First-principles data

Hf2Au3Ga3 intermetallic [Amm2] / MACE-MPA-0 (machine-learned potential) / atomic volume 18 Å³ per atom
C15 Co2Ti [Fd-3m], uniaxial [001] strain of +3% / PBE / atomic volume 12 Å³ per atom [observed: unstrained Co2Ti (Fd-3m): volume = 12.55 Å³/atom (diffraction)]
MgTiTa2O8 [P2] / PBE (remark: doubtful: it includes the strain energy of another functional's geometry) / formation energy -2.9 eV atom⁻¹
ordered Ga0.5Al0.5As [P3m1] / PBE / a-axis lattice constant 4.050 Å / lattice parameter c 6.663 Å / ρ 4.326 g/cm³ / mean nearest-neighbour (NN) spacing 2.483 Å
orthorhombic NbKO3 / MS2 / atomic volume 13 Å³ per atom [observed: volume = 12.94 Å³/atom (diffraction)]
Al2PAs [Cm] / RPBE+D3 / reciprocal of the direction-averaged inverse hole effective mass 0.302 m_0
AlZr2C MAX phase [P63/mmc] / r²SCAN / atomic volume 17 Å³ per atom
ruthenium oxide (RuO2) [P42/mnm], +2.4% equibiaxial strain in (001), other strain components zero / r²SCAN / mean nearest-neighbour (NN) spacing 1.977 Å / shortest bond length from O to its first coordination sphere 1.977 Å / longest O bond length in the first coordination shell 2.008 Å